First-principles data

| compound | space group | system | method | remark | V/N [Å³ per atom] | measured |
|---|---|---|---|---|---|---|
| CaIn2As2 | P63/mmc | - | optPBE-vdW | - | 27.9 | - |
| H2NiO2 | C2/m | - | rev-vdW-DF2 | - | 7.6 | H2NiO2 (P-3m1): volume = 7.80 Å³/atom (293 K, diffraction) |
| ordered CdS0.25Se0.75 | P3m1 | - | r2SCAN+rVV10 | - | 27.7 | - |
| SnSi4C | Imm2 | biaxial ε_∥ = -1.2%, (001) plane | DFT (LDA) | - | 17.5 | - |
| LiAgCu4Ga2S8 | Amm2 | - | DFT-PBEsol | - | 18.7 | - |
| Zr4GaSi | I422 | pressure: 3 GPa | HSE12 | - | 19.4 | - |
| Cd2Zn2SeTe3 | Amm2 | - | DFT-HSE06 | - | 30.5 | - |
| LaCoZn3 | Pm-3m | pressure: 10 GPa | DFT-r2SCAN | - | 17.5 | - |
| In2Ga2PSb3 | P3m1 | pressure: 4 GPa | DFT-HSE06 | - | 27.8 | - |
| Co5Ni3Pt2 | Amm2 | - | EAM (force field) | - | 11.5 | - |
| Co2Pt | Cmcm | spins parallel | mBEEF | - | 12.3 | - |
| Zr2TiSe3Te3 | P3m1 | at 1.5 GPa | rev-vdW-DF2 | - | 25.2 | - |
| KTlInTiCl6 | R3 | - | DFT-PBEsol | - | 28.6 | - |
| PbSiP2 | P3m1 | - | DFT-PBEsol | - | 26.1 | - |
| CoGaAl | P4_2/mmc | under uniaxial strain of +1% in the [001] direction | DFT-PBEsol | - | 14.5 | - |
| MoWB | P4/mbm | - | MACE-MPA-0 (machine-learned potential) | - | 12.2 | - |
| Rb3NiH6 | Fm-3m | - | DFT (LDA) | - | 14.8 | - |
| Pd5AuIn4 | P4/mmm | - | DFT-PBEsol | - | 16.8 | - |
| Cr3Al4 | I4/mmm | biaxial ε_∥ = -0.8%, (001) plane | PET-OMat-S (machine-learned potential) | - | 13.5 | - |
| VAu3 | I4/mmm | - | DFT-PBEsol | not the ground state | 16.3 | - |
| PtCuAl6 | P4/mmm | pressure: 12 GPa | PET-OMat-S (machine-learned potential) | - | 13.9 | - |
| neon | Im-3m | - | r2SCAN+D3(BJ) | doubtful: two programs disagree under rVV10 | 17.7 | - |
| HfZr2S5Te | P1 | biaxial ε_∥ = +2%, (001) plane | HSE06+D3 | - | 25.7 | - |
| Cu3Co4Ni5 | Pmm2 | - | DFT-PBEsol | - | 10.6 | - |
| CdZn2SSe2 | Imm2 | - | Stillinger-Weber (force field) | - | 23.4 | - |
| C5H12O4 | I-4 | pressure: 6 GPa | rVV10 | - | 6.3 | C5H12O4 (I-4) at ambient pressure: volume = 7.49 Å³/atom (15 K, diffraction) |
| silver antimony sulfide | I4_1/amd | - | PET-OMat-S (machine-learned potential) | - | 21.5 | AgSbS2 (C2/c): volume = 23.17 Å³/atom (diffraction) |
| Sr2Cr3O5 | Cmmm | - | DFT-r2SCAN | - | 14.1 | - |
| ordered Sn0.5Ge0.5Se | Pm | under uniaxial strain of +1.5% in the [010] direction | rev-vdW-DF2 | - | 25.6 | - |
| Ti3Pd5 | P4/mmm | pressure: 5 GPa | vdW-DF3-opt1 | - | 14.8 | - |
| MnCr3Pt12 | Im-3m | - | DFT-PBEsol | - | 14.4 | - |
| AlMo | C2/m | - | DFT-r2SCAN | - | 15.2 | - |